Simulation summary

* I1 N1 Zr1 (P4/nmm, #129): r2SCAN+rVV10 calculated direct band gap 2.140 eV
* ordered Ga₀.₆Al₀.₄P₀.₆Sb₀.₄ (Imm2, #44), (001)-plane biaxial strain: -3%, cell clamped out of plane: GGA-PBEsol (remark: doubtful: the gap is so narrow that the bands may be crossed or inverted) calculated direct band gap 0.105 eV
* S1 Zn1 (P6₃mc, #186), (0001) plane strained biaxially by +2%: PBEsol0 calculated direct band gap 3.669 eV; vs lab value: unstrained S1 Zn1 (cubic, F-43m): band gap 3.68 eV (298 K)
* Al1 B3 Ga2 N2 P4 (Cm, #8), (001) plane strained biaxially by +1.5%: GLLB-SC calculated direct band gap 0.552 eV
* B3 P2 Sb1 (Imm2, #44): HSE03 calculated direct band gap 1.258 eV
* Hg5 Se2 Te4 Zn1 (P3m1, #156): M05 calculated direct band gap 0.971 eV
* As1 Ba1 O6 Sr1 Y1 (F4̄3m, #216): GW (G0W0@r2SCAN) calculated direct band gap 6.235 eV
* Li5 P1 S1 (P4/mmm, #123): DSH calculated direct band gap 3.400 eV
* Sr1 Te1 (P6₃/mmc, #194), [112̄0] axis strained uniaxially by -2.4%: r²SCAN calculated direct band gap 2.352 eV; vs lab value: unstrained Sr1 Te1 (Fm-3m): smallest direct gap 3.6 eV (optical spectroscopy)
* Be1 Cd4 Se6 Zn1 (Cm, #8), lattice parameters set to BeZnCd₄S₆ values: HSE12s+SOC calculated direct band gap 2.451 eV
* Cd1 Te3 Zn2 (Cmc2₁, #36): HSE calculated direct band gap 1.935 eV, hole conductivity effective mass (directional harmonic mean) 0.281 m_0
* S4 Se2 Ti3 (Cm, #8): HSE (remark: doubtful) calculated direct band gap 0.549 eV
* In1 O8 V2 Y1 (I4̄, #82): HSE calculated direct band gap 3.644 eV
* Ga1 In1 O7 Zn4 (P6₃/mmc, #194): PBE0 calculated direct band gap 3.499 eV
* Ba1 O6 Sr1 W1 Zn1 (F4̄3m, #216): HSE calculated direct band gap 4.658 eV; vs lab value: Ba1 O6 Sr1 W1 Zn1 (Fm-3m): band gap 3.5 eV (powder, 295 K, diffuse reflectance)
* Cd2 K2 Sn1 Te4 (C2/m, #12): r2SCAN+SOC calculated direct band gap 1.358 eV
* chalcopyrite ZnGeP₂: HSEsol+SOC calculated direct band gap 1.909 eV; vs lab value: smallest direct gap 2.34 eV (300 K, reflectance spectra)
* La4 O9 Sr3 (R3, #146): Hartree-Fock calculated direct band gap 12.18 eV
* Cl3 Mg1 Rb1 (Pm3̄m, #221), (110) plane strained biaxially by -0.5%: DD-r2SCANH calculated direct band gap 8.307 eV
* MgGeN2 (P3m1): HSEsol calculated direct band gap 1.402 eV; vs lab value: MgGeN2 (Pna21): band gap 4.28 eV (film, optical transmittance)
* Ba2AuSb (Fm-3m), +1.5% biaxial strain in the (001) plane: rSCAN calculated direct band gap 1.178 eV
* F6 Sr1 Te1 (Fm3̄m, #225): DD-r2SCANH calculated direct band gap 8.419 eV
* KTaO3 (Cmmm): LDA calculated direct band gap 2.684 eV; vs lab value: KTaO3 (Pm-3m): smallest direct gap 4.35 eV (single crystal, spectroscopic ellipsometry)
* Al1 I4 Y1 (C2/m, #12): rev-vdW-DF2 calculated direct band gap 0.520 eV
* O3 Si1 Zn1 (Amm2, #38), lattice parameters set to ZnGeO₃ values: HSE calculated direct band gap 4.543 eV
* O8 Si1 Sn6 (F4̄3m, #216), at 2.5 gigapascals: HSE calculated direct band gap 2.319 eV
* LiZrRuBi (F-43m), on the lattice of LiZrRuSb: LDA calculated direct band gap 1.720 eV
* Zn5S2Te3 (I-4m2): GGA-PBEsol calculated direct band gap 1.117 eV
* ordered Ba₀.₇₅Ca₀.₂₅Se (P4/mmm, #123), [110] axis strained uniaxially by -4.5%: RS-DDH calculated direct band gap 2.985 eV
* TaN (I41md), +2.4% biaxial strain in the (001) plane: evGW0@PBEsol calculated direct band gap 1.032 eV
* Cd1 S1 (I4/m, #87): CAM-B3LYP calculated direct band gap 4.835 eV; vs lab value: Cd1 S1 (P63mc): band gap 2.45 eV (298 K)
* Ag1 Cs1 Po1 (P4/nmm, #129), (001) plane strained biaxially by +1%: GGA-PBEsol calculated direct band gap 0.378 eV